| compound | space group | system | theory | remark | result | expt. |
|---|---|---|---|---|---|---|
| TaVO<sub>5</sub> | P2<sub>1</sub>/m | ultrathin sheet, 1 monolayer | PBE+D3(BJ) | - | formation energy per atom -2.46 eV atom⁻¹ | - |
| In<sub>2</sub>Ga<sub>4</sub>SeS<sub>5</sub> | - | neutral S vacancy defect (VS) (site 1 of 5) in a sheet, 36-site supercell, all Δμ = 0 relative to the elemental phases | DFT (r2SCAN) | - | ΔE<sub>f</sub> 3.53 eV | - |
| SnSSe | P-6m2 | - | hybrid DFT (HSE06) | - | calculated E<sub>g</sub> 0.00 eV | SnSSe (alloy, P-3m1): band gap = 1.59 eV (nanostructure, diffuse reflectance) |
| Ba<sub>2</sub>Mn<sub>2</sub>OSe<sub>2</sub>F<sub>2</sub> | I4/mmm | (100)-oriented surface, t<sub>film</sub> = 4.2 Å | DFT (PBEsol) | - | calculated E<sub>g</sub> 0.51 eV | - |
| Al<sub>5</sub>PAs<sub>4</sub> | I-4m2 | (100)-oriented surface, t<sub>film</sub> = 4.0 Å | hybrid DFT (HSE06) | - | ionization potential (IP) 6.12 eV | - |
| In<sub>2</sub>Ga<sub>2</sub>Se<sub>3</sub>Te | P1 | +1% biaxial strain in the (100) plane, indexed on the ordered cell | PBE+D3(BJ) | - | unit-cell edge length a 4.029 Å; b lattice parameter 6.995 Å; c lattice constant 8.438 Å | - |
| AlIr | R-3m | - | PBE+SOC | - | average DOS within approximately ±0.2 eV of the Fermi level 0.528 states/eV per atom; mean Fermi speed 6.652 10⁵ m/s | - |
| Si4GeC3 | P-43m | neutral C vacancy, 32-atom cell | DFT (PBE) | - | average nearest-neighbor outward relaxation at the defect site 0.085 Å; largest displacement magnitude among host-lattice atoms 0.424 Å | - |
| RbLuO<sub>2</sub> | R-3m | neutral Lu vacancy defect (VLu), 28-site supercell | DFT (r2SCAN) | - | net spin magnetization integrated over the cell 3 μ_B; maximum spin magnetic moment on a single atom 0.318 μ_B | - |
| keatite (silicon(IV) oxide) | - | (001)-oriented surface, t<sub>film</sub> = 9.1 Å | WC | - | calculated E<sub>g</sub> 3.32 eV | bulk SiO2 (quartz, P3121): band gap = 9.0 eV (approximate) |
| In<sub>3</sub>AlB<sub>2</sub>P<sub>3</sub>Sb<sub>3</sub> | P31m | - | DFT (PBE) | - | average electron effective mass 0.18 mₑ | - |
| lithium fluoride | Fm-3m | Se substituting for F (SeF), 1 out of 16 | DFT (PBEsol) | - | net spin magnetization integrated over the cell 0.999 μ_B; maximum spin magnetic moment on a single atom 0.486 μ_B | - |
| HfSn<sub>2</sub>GeO<sub>8</sub> | Immm | - | DFT (PBEsol) | - | average electron effective mass 0.26 mₑ | - |
| C54 titanium disilicide | Fddd | Mo substituting for Ti (MoTi), 1 out of 12 | DFT (PBE) | - | unit-cell edge length a 4.794 Å; b lattice parameter 8.248 Å; c lattice constant 8.552 Å; average distance from the impurity site to the 10 nearest atoms 2.681 Å; lattice volume change on a per-atom basis -0.498 % | - |
| PbCdTe<sub>2</sub> | Pmn2<sub>1</sub> | (100)-oriented surface, t<sub>film</sub> = 4.6 Å | DFT (LDA) | - | electron affinity 4.28 eV | - |
| WMoSi4 | C2/m | - | DFT (PBE) | - | Debye temperature from elastic constants 660.5 K | - |
| MnFeP<sub>2</sub>Te<sub>6</sub> | - | ultrathin sheet | DFT (PBE) | - | mean NN distance 2.510 Å; z<sub>max</sub> − z<sub>min</sub> of the atomic positions 3.128 Å; unit-cell edge length a 6.789 Å; mean interatomic distance between iron and its 6 nearest neighbouring atoms 2.566 Å; mean interatomic distance between manganese and its 6 nearest neighbouring atoms 2.697 Å | - |
| Cu | Fm-3m | (111) surface, 6.3 Å film | DFT (PBE) | doubtful | average DOS within approximately ±0.2 eV of the Fermi level 0.362 states/eV per atom | - |
| HfZr<sub>2</sub>Ti<sub>2</sub>N<sub>5</sub> | I4/mmm | (110)-oriented surface, t<sub>film</sub> = 8.9 Å | PET-MAD-S 1.6 (machine-learned potential) | - | surface energy 1.32 J/m^2 | - |
| Sc3In2N5 | Immm | - | MACE-MPA-0 (machine-learned potential) | - | bulk modulus 179 GPa | - |
| KTlCl<sub>2</sub> | P-3m1 | (10-10)-oriented surface, t<sub>film</sub> = 15.0 Å | HSE06@PBE | - | calculated smallest direct gap 4.617 eV | - |
| 6R-PbI2 | R-3m | sheet, 4 layers | PET-MAD-S 1.6+D3(BJ) (machine-learned potential) | - | cleavage energy E<sub>cl</sub> 0.19 J/m^2 | - |
| Ge<sub>2</sub>Si<sub>3</sub>C<sub>3</sub>Sn<sub>2</sub> | R3m | (11-20)-oriented surface, t<sub>film</sub> = 7.3 Å | DFT (r2SCAN) | doubtful: it includes the strain energy of another functional's geometry | surface energy 0.97 J/m^2 | - |
| carborundum | C2 | - | GFN1-xTB (tight binding) | - | average DOS within approximately ±0.4 eV of the Fermi level 0.205 states/eV per atom | - |
| HgAlInS<sub>2</sub>Se<sub>2</sub> | C2 | Ga substituting for Hg (GaHg), 1 out of 5 | DFT (r2SCAN) | doubtful: it includes the strain energy of another functional's geometry | substitutional energy 0.22 eV | - |
| orthorhombic bismuth(III) fluoride | - | (010)-oriented surface, t<sub>film</sub> = 10.8 Å | HSE06@PBE | - | electron affinity 3.35 eV | - |
| fluorite-type platinum dialuminide | - | (111)-oriented surface, t<sub>film</sub> = 3.4 Å | DFT (PBEsol) | - | mean NN distance 2.478 Å; z<sub>max</sub> − z<sub>min</sub> of the slab's atomic positions 1.152 Å; minimum atomic pair distance r<sub>min</sub> 2.478 Å | - |
| HgGeNAs | P3m1 | (11-20) surface, 5.8 Å film | DFT (PBE) | - | mean NN distance 2.058 Å; z<sub>max</sub> − z<sub>min</sub> of the slab's atomic positions 4.442 Å; minimum atomic pair distance r<sub>min</sub> 1.751 Å | - |
| CdZnSSe | P3m1 | (11-20)-oriented surface, t<sub>film</sub> = 6.1 Å | DFT (PBE) | - | calculated E<sub>g</sub> 2.00 eV | Cd0.5Zn0.5S0.5Se0.5 (wurtzite, P63mc): band gap = 2.43 eV (film, 300 K, optical transmission) |
| NaCl-type calcium monoselenide | - | - | HSE06@PBE | - | calculated smallest direct gap 4.118 eV | smallest direct gap = 4.9 eV (at an unstated temperature) |
| GeSi<sub>2</sub>N<sub>4</sub> | P2<sub>1</sub>/m | - | DFT (PBE) | - | V/N 11.3 Å³ per atom | - |
| YSc<sub>2</sub>In<sub>2</sub>N<sub>5</sub> | Imm2 | (010)-oriented surface, t<sub>film</sub> = 6.9 Å | DFT (LDA) | - | ionization potential (IP) 4.22 eV | - |